| formula | symmetry | case | theory | remark | result | observed |
|---|---|---|---|---|---|---|
| monoclinic ZrO2(-111), hydroxylated (4.5 bridging OH per nm²) | - | reaction O-H* + MoCp2H2 → O-MoH2(C5H5)* + CpH (MoCp2H2 = bis(cyclopentadienyl)dihydridomolybdenum), at a gas pressure of 10 Pa, in a 1.33 nm² simulation cell | transition-state theory on HSE06-D3(BJ)//r2SCAN+rVV10 | r2SCAN+rVV10 missed its lab check on sticking probabilities; includes a rearrangement of the surface | Arrhenius activation energy of the reaction from the adsorbed state (250 °C) 1.46 eV; log10 of the rate constant of the reaction from the adsorbed state in s⁻¹ (250 °C) -1.4 | - |
| the gas-phase dissociative electron attachment e⁻ + InMe(nPr) → In(nPr) + CH3⁻ | - | - | ωB97M-V//ωB97X-D3(BJ) | not checked against measurements | thermochemical threshold energy at 0 K 1.13 eV | - |
| amorphous Al2O3 with 7.2 OH per nm² | - | MoCl5 adsorbed on a full inhibitor layer of acetylacetone (enol) (bound by Hacac + OH* → C5H7O2* + H2O; 3.6 per nm²), less one molecule per cell,, 1.11 nm² cell | rev-vdW-DF2//r2SCAN+rVV10 | not checked against measurements; a better pose may have been missed; one patch of a glass that a learned potential made; the adsorbed precursor has a lower state, perhaps behind a barrier; the slab has a lower form | molecular adsorption energy (negative if bound) -0.62 eV | - |
| Ta | Im-3m | free-standing 1.4 nm thick (110) film, 6 atomic layers, 300 K, current along [1-1-1], by projection on atomic spheres | r2SCAN | - | share of the ballistic conductance (layer 1 from the top) 18.5 %; share of the ballistic conductance (layer 2 from the top) 14.3 %; share of the ballistic conductance (layer 3 from the top) 17.2 % | - |
| CH3CC on Si-terminated TaSi2(10-12) | - | - | rev-vdW-DF2 | this method missed its lab check | formation energy (against CH4(g) and H2(g)) 2.60 eV | - |
| the reaction Al(N(CH3)2)(CH3)2* → Al(N(CH3)2)(CH3)* + CH3* on Mo(110) | - | - | harmonic transition-state theory on rev-vdW-DF2 | this method missed its lab check on barriers; no saddle, as the path falls straight to the products | log10 of the backward rate constant in s⁻¹ (300 °C, per site at unit coverages) 7.8; log10 of the reaction probability per collision from the gas (300 °C) 0.0 | - |
| the aqueous cleavage of the Si-C bond of Si(OH)3-CH=CH2 (a cluster model of a low-k film, as made or after a plasma) by acid hydrolysis with H3O⁺ | - | 3 further explicit waters, etchant at 1 mol/L, direct path with no adduct | ωB97M-V/SMD//B3LYP-D4 | this method missed its lab check; probably too high, as the hydronium must stay beside the bond | gas-phase electronic part of the Gibbs energy barrier at 25 °C 36.7 kJ/mol; continuum solvation part of the Gibbs energy barrier at 25 °C 39.1 kJ/mol; zero-point part of the Gibbs energy barrier at 25 °C 5.0 kJ/mol; thermal enthalpy part of the Gibbs energy barrier at 25 °C -5.4 kJ/mol; entropic (-TΔS) part of the Gibbs energy barrier at 25 °C 63.9 kJ/mol | - |
| Si(100)-(2×1), with one F on each dimer atom | - | etch step (*Si)2(*SiF)CF + HF(g) → (*Si)(*SiF)CHF + *SiF (HF breaking the C-Si back bond; C in place of the reacting Si atom), 1.18 nm² cell | r2SCAN+rVV10 | its k-points omit Γ, so the gap may be too wide | highest occupied level of the slab (before the step, relative to vacuum) -6.78 eV; lowest unoccupied level of the slab (before the step, relative to vacuum) -5.40 eV | - |
| free-standing (-111) slab of monoclinic (P21/c) HfO2 with 6 cation layers | - | 2×1 cell, bare, doped with 1 Si for Hf per 87 Å² cell, dopants in the outermost cation layer | one-shot HSE06 on r2SCAN+rVV10 orbitals and geometries | not checked against measurements; the k-mesh can miss a band edge | ionisation energy (face near the dopants) 8.04 eV; ionisation energy (far face) 7.60 eV; electron affinity (face near the dopants) 2.63 eV; electron affinity (far face) 2.18 eV; calculated band gap (counting any surface states) 5.42 eV | - |
| the gas-phase ion-pair formation e⁻ + Co(C2Me2)(CO)(NO) → Co(C2Me2)(CO)⁺ + NO⁻ + e⁻ | - | C2Me2: 2-butyne | PBE0-D3(BJ)//ωB97X-D3(BJ) | not checked against measurements | thermochemical threshold energy at 0 K 8.02 eV | - |
| TiN(111) + 1 ML O (next-layer N sites) + 1/3 ML H (on O) | - | acetic acid adsorbed, surface cell area 0.93 nm² | RPBE//r2SCAN+rVV10 | not checked against measurements | molecular adsorption energy (negative if bound) -0.29 eV | - |
| magnesium at the coincidence-lattice interface of aluminum (111) with the titanium-terminated (111) face of TiN | - | areal solute density 1/0.90 nm⁻², commensurate 13:12 surface cells, θ = 16.1°, ε(TiN) = -1.7%, -1.7% | RPBE | the same calculation in r2SCAN missed its lab check; an idealized interface, with no sites tried inside the TiN; the fracture surfaces are metastable; the conductor would break within itself first | Rice-Wang change in the work of separation per solute atom (negative if embrittling) (solute on the Al fracture surface) -0.63 eV | - |
| CsCl-type PdLi | Pm-3m, No. 221 | - | PBEsol | - | lattice constant a 2.938 Å | a = 2.986 Å (diffraction) |
| gas-phase dissociative electron attachment e⁻ + Ru(acac)2(CO)2 → Ru(acac)(CO)2⁻ + acac | - | acac: acetylacetonato | r2SCAN-D4//ωB97X-D3(BJ) | not checked against measurements | thermochemical threshold energy at 0 K 1.29 eV | - |
| wurtzite Al0.75Sc0.25N:Si with 12.5% cation-site substitution and 4.17% of cation sites vacant for charge compensation | - | zero stress, one Al28Sc12Si6N48 special quasirandom structure (SQS), single-domain | PBEsol | the same calculation in r2SCAN+rVV10 missed its lab check | piezoelectric constant d33 16.3 pm/V; piezoelectric constant d31 -5.6 pm/V; piezoelectric constant d15 -2.5 pm/V; piezoelectric constant d33,f of a clamped film (along c) 10.70 pm/V | - |
| abstraction reaction ScCl3 + H → ScCl2 + HCl in the gas phase | - | - | transition-state theory with Eckart tunneling on r2SCAN-D4//ωB97X-D3(BJ) | not checked against measurements; in ωB97M-V at 300 °C it's limited by the products' separation, so only an upper bound; overstated, as the saddle lies below the reactants | log10 of the rate constant in cm³ molecule⁻¹ s⁻¹ (100 °C, high-pressure limit) -19.6; log10 of the rate constant in cm³ molecule⁻¹ s⁻¹ (200 °C, high-pressure limit) -17.1; log10 of the rate constant in cm³ molecule⁻¹ s⁻¹ (300 °C, high-pressure limit) -15.4; log10 of the rate constant in cm³ molecule⁻¹ s⁻¹ (400 °C, high-pressure limit) -14.3 | - |